Simulation summary

crystal	space group	case	functional	remark	result	measured
LaPdSn2	P4/nmm	-	DFT-PBEsol	-	calculated band gap 0.00 eV	-
La3YAu4Pb4	C2/m	-	PET-OMat-S (machine-learned potential)	-	average volume per atom 27.3 Å^3/atom	-
VP4	C2/c	+0.5% biaxial strain in the (100) plane	PBEsol+DMFT	-	largest lasting magnetic moment of any d shell in the paramagnetic regime 0.636 Bohr magnetons; maximum short-time (τ = 0) d-shell moment 1.976 Bohr magnetons; quasiparticle mass enhancement 1/Z 1.646	-
C9H3Cl2NO2S	C2/c	under 1.5 GPa	HSE06+D3	doubtful	mh* (harmonic average over directions) 4.974 m₀	-
carbon dioxide	P42/mnm	under 2 GPa	PBEsol+D3	without LO-TO splitting	highest Γ-point phonon frequency 2366 cm⁻¹	CO2 (alpha-CO2 (cubic), Pa-3): highest zone-centre phonon 2344 cm⁻¹ (film, 65 K, infrared transmission spectroscopy)
Mg2RuFeO6	R3	R3-type order, 77% pairs of dissimilar atoms	MGGAC	doubtful	net magnetic moment μ 0.60 μB/atom	-
FeGe2F6	P-1	under biaxial strain of -2% in the (001) plane	rev-vdW-DF2	-	average volume per atom 15.5 Å^3/atom	-
Ta2NbAsO10	Cm	-	DFT-PBEsol	-	electron effective mass 1.00 m₀	-
silver difluoride	Immm	under biaxial strain of +4.5% in the (010) plane	HSE06+D3(BJ)	doubtful: the run may have ended in a false, metastable or unconverged electronic or spin state	density of states within about 0.2 eV of the Fermi energy 0.151 states/eV per atom; avg. Fermi velocity vF 8.719 10⁵ m/s	-
cubic perovskite caesium magnesium fluoride	-	starting from the I4/mcm structure	PET-MAD-S 1.6 (machine-learned potential)	-	energy relative to the Pm-3m phase 0.00 meV per atom	-
CsCl-type PdCu	-	-	r²SCAN-L	-	average volume per atom 13.6 Å^3/atom	volume 13.34 Å³/atom (diffraction)
La2PdCuO6	R-3	under biaxial strain of +2% in the (0001) plane	DFT-PBEsol	-	density of states within about 0.2 eV of the Fermi energy 0.538 states/eV per atom; energy relative to the unstrained structure 7.697 meV per atom; mean in-plane stress (negative in compression) 5.232 GPa	-
Ru4NiCu3Al8	Amm2	under biaxial strain of +1% in the (010) plane	DFT-r2SCAN	-	maximum first-shell bond length around ruthenium 3.079 Å; out-of-plane strain normal to (010) -0.796 %	-
Pt3CuNi4	Pmm2	-	MACE-MPA-0 (machine-learned potential)	-	Voigt–Reuss–Hill shear modulus 74.71 GPa; Young's modulus (Voigt–Reuss–Hill average) 200.4 GPa; νH 0.341; longitudinal sound velocity vl (polycrystalline) 4.695 km s⁻¹; speed of sound (shear waves, polycrystal) 2.304 km s⁻¹; Debye temperature from elastic wave velocities 327.4 K	-
AgAu4Sn	F-43m	-	DFT (LDA)	-	lowest zone-centre optic mode frequency (negative when imaginary) -64.23 cm⁻¹	-
Cs2NaMnH6	P-3m1	under biaxial strain of -3% in the (0001) plane	v2-sregTM	-	net magnetic moment μ 0.20 μB/atom	-